Calculated properties

- Pb2CdSnTe4 [Cccm], -0.8% uniaxial strain along [100]: DFT (r2SCAN) cell length a 8.945 Å, b lattice parameter 12.77 Å, length of lattice vector c 9.062 Å, theoretical density 7.417 g/cc, average nearest-neighbor distance 3.139 Å, d_min(Sn–first shell) 3.152 Å
- Ni₇W [P6̄m2, No. 187]: DFT (r2SCAN) lowest zone-center optical phonon frequency (negative if imaginary) 109.4 cm-1
- CuGeF₆ [P3̄1c, No. 163]: DFT (r2SCAN) maximum spin magnetic moment on a single atom 0.823 μB
- In₂PdRh [Fm3̄m, No. 225]: DFT (LDA) formation energy from the elements -0.46 eV/atom
- Mn₅V₄O₁₂ [C2/c, No. 15]: DFT (r2SCAN) net magnetic moment μ 1.48 Bohr magnetons per atom
- Mg₃Cr [I4/mmm, No. 139]: DFT (PBEsol) electronic DOS in a window of about ±0.2 eV centered on the Fermi energy 0.546 states/eV per atom, DOS spin polarization near E_F -7.69 %, maximum spin magnetic moment on a single atom 3.855 μB
- L21 SnFe₂Ti: DFT (LDA) elastic stiffness constant C44 118.6 GPa, Poisson's ratio from the Hill-averaged bulk and shear moduli 0.273, isotropic aggregate V_P 6.522 km s⁻¹, transverse elastic wave velocity in the polycrystal 3.646 km s⁻¹, elastic Debye temperature θ_D 515.3 K
- iron mononitride (FeN) [I4/mmm, No. 139]: PBEsol+DMFT largest long-lived d-shell local moment in the paramagnetic state 1.906 μB, max. instantaneous d moment 2.471 μB, quasiparticle mass enhancement factor m*/m_b 4.058
- BiAu₂Pt₂Ba₂AsP₂ [P4mm, No. 99]: MACE-MPA-0 (machine-learned potential) (remark: without LO-TO splitting) highest optical phonon frequency at Γ 239 cm-1
- Ni2TeSe3 [R-3m]: DFT (LDA) electronic DOS in a window of about ±0.4 eV centered on the Fermi energy 0.573 states/eV per atom
- Nb2PbO6 [C2/c]: hybrid DFT (HSE06) (remark: doubtful: it includes the strain energy of another functional's geometry) formation energy from the elements -2.50 eV/atom
- CsKSe [P4/nmm]: SCAN energy at which optical absorption first reaches 10 per micrometre 3.507 eV, reflectance (589 nm) 12.36 %, n(589 nm) 2.084, extinction coefficient k at 589 nm 0.000, n(193 nm) 1.241, extinction coefficient k at 193 nm 1.043
- MgCu5S3Te3 [P3m1]: DFT (r2SCAN) volume per atom 21.6 Å³ per atom
- C18H14N2S4 [P21/c], -1% biaxial strain in the (100) plane: r²SCAN+D3(BJ) volume per atom 10.8 Å³ per atom [experiment: unstrained C18H14N2S4 (P21/c): volume 11.28 Å³/atom (295 K, diffraction)]
- TeSe₃O [P1, No. 1]: TASK reciprocal of the direction-averaged inverse hole effective mass 0.811 m_0
- Ni₂Ba₃O₆ [I4/mmm, No. 139], -0.8% biaxial strain in the (100) plane: MACE-MPA-0 (machine-learned potential) E(ε) − E(0) 0.895 meV per atom, mean in-plane stress (negative in compression) -1.135 GPa
- BiCu₂LaO₂Se₂ [Cmm2, No. 35], on the lattice of LaCu2BiO2Te2: hybrid DFT (HSE06) theoretical E_g 1.19 eV
- Ni₈Co₄Fe [C2/m, No. 12], at 8 GPa: DFT (r2SCAN) volume per atom 10.3 Å³ per atom
- Pt₃CrSe₈ [C2/m, No. 12]: OFR2 electronic DOS in a window of about ±0.4 eV centered on the Fermi energy 0.256 states/eV per atom, DOS spin polarization near E_F 15.13 %, maximum spin magnetic moment on a single atom 2.882 μB
- Mo₃TiSe₂Te₆ [P3m1, No. 156], -1.5% biaxial strain in the (0001) plane: r²SCAN+rVV10 cell length a 3.479 Å, length of lattice vector c 27.91 Å, theoretical density 7.148 g/cc, average nearest-neighbor distance 2.660 Å, d_min(Ti–first shell) 2.520 Å, longest Ti bond length in the first coordination shell 2.775 Å
- SnNa₂MgTe₄ [I4̄, No. 82]: DFT (r2SCAN) (remark: doubtful: it relaxed to a cell whose proportions differ from the given one's by over 8%) static dielectric constant κ 8.0
- C10H10F4N2Zn [P21/c]: rVV10 CBM effective mass 2.67 m_0
- W [Pm-3n], -0.5% uniaxial strain along [110]: DFT (PBEsol) volume per atom 15.9 Å³ per atom [experiment: unstrained W (Pm-3n): volume 16.42 Å³/atom (diffraction)]
- Co₈W₃Mo [P4̄m2, No. 115]: DFT (r2SCAN) volume per atom 12.3 Å³ per atom
- CuAuLu₂ [Pmc2₁, No. 26]: HSEsol volume per atom 21.1 Å³ per atom
- D023 MnPd3 [I4/mmm]: optB86b-vdW (remark: not the ground state) electronic DOS in a window of about ±0.2 eV centered on the Fermi energy 0.967 states/eV per atom, DOS spin polarization near E_F 5.37 %, maximum spin magnetic moment on a single atom 3.848 μB [experiment: ordered moment 4 μB (powder, for Mn, neutron diffraction)]
- PtRhFeV [Pmmm, No. 47], at 12 GPa: DFT (PBEsol) (remark: doubtful) net magnetic moment μ 0.40 Bohr magnetons per atom
- Pt₃TaSe₈ [C2/m, No. 12], at 4 GPa: r²SCAN+rVV10 volume per atom 20.3 Å³ per atom
- tungsten disulfide (WS₂) [R3̄m, No. 166]: GFN1-xTB (tight binding) electronic DOS in a window of about ±0.2 eV centered on the Fermi energy 0.378 states/eV per atom, mean magnitude of the group velocity on the Fermi surface 4.432 10⁵ m/s, G_Hill 35.38 GPa, VRH-averaged elastic modulus E 87.71 GPa, elastic stiffness constant C11 157.0 GPa, elastic stiffness constant C12 15.42 GPa [experiment: WS2 (P63/mmc): Young's modulus 302.4 GPa (monolayer)]
- copper(II) sulfide (CuS) [F4̄3m, No. 216]: DFT (PBEsol) formation energy from the elements -0.23 eV/atom [experiment: CuS (covellite, P63/mmc): formation enthalpy -54.6 kJ/mol (298 K)]
- VNbTi₂O₈F₂ [Cm, No. 8]: DFT (r2SCAN) CBM effective mass 1.40 m_0
- TaBa₃S₆ [C2/m, No. 12]: DFT (LDA) formation energy from the elements -1.76 eV/atom